Simulation summary

Compound & Space group & Case & Method & net spin moment [μB per atom] & experiment \\
\hline
trigonal CrGa$_2$S$_4$ & P$\bar{3}$m1 & - & DFT (LDA) & 0.29 & - \\
CuFeSb & P4/nmm & - & DFT-r2SCAN & 0.87 & saturation moment per atom 0.5667 μB (polycrystal, 2 K, SQUID magnetometry) \\
tetragonal BaFeSi$_3$(100) surface & I4mm & 6.4 Å film & DFT-PBEsol & 0.23 & - \\
cubic MnRhNiAl & F$\bar{4}$3m & - & vdW-DF-cx & 1.08 & - \\